DFT results

Ga3Te2Se (Cm), sheet, 1 layer by LDA → calculated E_g^dir 1.366 eV; vs lab value: Ga3Te2Se (alloy, C2/m): band gap = 1.78 eV (nanostructure, room-temperature photoluminescence)
(100)-oriented SrBiO2Cl surface (Cmcm, no. 63), 8.5 Å thick layer by GGA-PBEsol → calculated bandgap energy 1.63 eV; vs lab value: bulk SrBiO2Cl (Cmcm): band gap = 3.5 eV (powder)
(010)-oriented Cd5HgSe3Te3 surface (Cm, no. 8), 20.0 Å thick layer by PET-OMat-S+D3(BJ) (machine-learned potential) → specific surface energy 0.37 J m⁻²
ZrGeO4 (Cmmm), (010) surface, 13.5 Å film by r²SCAN → electron affinity (EA) 5.83 eV
In3Ga3Se2STe3, nanosheet by r²SCAN → formation energy from the elements -0.47 eV atom⁻¹
ordered W0.5Mo0.5SSe (P3m1, no. 156), Fe atom occupying a W lattice site, site fraction 1/4 by PBE+D3(BJ) → substitutional energy 2.26 eV
wurtzite CdTe (P63mc) by LDA → calculated bandgap energy 0.52 eV; vs lab value: CdTe (P63mc): band gap = 1.47 eV (film, UV-Vis absorption)
FePd (iron palladium) (P6_3/mmc, no. 194) by GGA-PBEsol → unit-cell edge length a 2.675 angstrom, lattice constant c 8.597 angstrom, calculated density 10.11 g/cm3, avg. NN distance r_NN 2.647 angstrom, minimum nearest-neighbour distance 2.647 angstrom
Ti4AlGeC2 (P-6m2, no. 187), Cd atom occupying an Al lattice site, at a (0001) biaxial strain of -1.2% (ordered structure's axes), site fraction 1/4 by GGA-PBE → substitutional energy 0.89 eV
ordered CdS0.6Se0.4 (R3m, no. 160) by GGA-PBE → mean atomic volume 27.5 A^3/atom
hafnium titanium tin oxide Hf2TiSnO8 (Immm, no. 71) by optB88-vdW → electron effective mass 0.77 m₀
(10-10)-oriented hcp iridium surface, 7.1 Å thick layer by r2SCAN+rVV10 (remark: doubtful: it includes the strain energy of another functional's geometry) → specific surface energy 2.79 J m⁻²
titanium aluminum arsenide TiAlAs (Fdd2, no. 43), (010) surface, 6.7 Å thick layer by revPBE → density of states within about 0.2 eV of the Fermi energy 0.894 states/eV per atom
HfSnS2Te2 (P3m1, no. 156), Bi atom occupying a Sn lattice site, (0001)-oriented, in-plane biaxial strain of -0.5%, 1 of 4 sites doped by PBE+D3(BJ) → unit-cell edge length a 3.774 angstrom, lattice constant c 12.79 angstrom, average distance from the dopant site to its 6 nearest neighbors 2.897 angstrom, relative change in volume per atom 0.646 %
MnFe intermetallic (Pm-3m, no. 221), (110) surface, 9.7 Å thick layer by LDA (remark: doubtful) → vacuum work function 5.20 eV
magnesium cadmium oxide Mg2CdO3 (Immm, no. 71), F atom occupying an O lattice site (site 1 of 2), x_F = 16.7% by MS2 → calculated max. energy gap near E_F 1.010 eV, calculated HOMO-LUMO energy gap ΔE_HL 0.000 eV
ordered InTe0.5Se0.5 (P6_3mc, no. 186), Pb atom occupying an In lattice site (next to 1 In and 3 Te), site fraction 1/16 by r2SCAN+D3(BJ) (remark: doubtful: the moment doesn't fit the electron count, so bands are partly filled on this k-mesh) → calculated HOMO-LUMO energy gap ΔE_HL 0.000 eV
Zn2SeTe (P3m1), (11-20) surface, 8.3 Å film by RPBE → IP 5.47 eV
cerium lanthanum telluride CeLaTe6 (Amm2, no. 38), nanosheet, thickness 1 layer by PBE+D3 (remark: doubtful) → density of states within about 0.2 eV of the Fermi energy 0.674 states/eV per atom, spin polarisation near the Fermi level 55.30 %
HfZr4C2N3 (Cm, no. 8), neutral missing Zr atom (site 1 of 4), 30-atom supercell, referenced to the pure elements by GGA-PBE → E_form 5.19 eV
4H-SiC (P63mc), P substituting for C (site 2 of 2), 1 in 16 by r²SCAN → calculated max. energy gap near E_F 1.149 eV, calculated HOMO-LUMO energy gap ΔE_HL 0.000 eV; vs lab value: undoped SiC (4H, P63mc): band gap = 3.26 eV (300 K)
CdZnO2 (P4/mmm) by PBE+D3 → mean atomic volume 11.9 A^3/atom
(100)-oriented monoclinic InGaO3 surface, 12.7 Å thick layer by MACE-MPA-0 (machine-learned potential) → specific surface energy 0.40 J m⁻²
ordered W0.75Mo0.25S2 (P-6m2, no. 187), Ta atom occupying a W lattice site (site 1 of 2), x_Ta = 11.1% by r2SCAN+D3(BJ) (remark: doubtful) → total spin magnetic moment of the cell 0.209 μ_B, largest local spin magnetic moment μ_spin 0.045 μ_B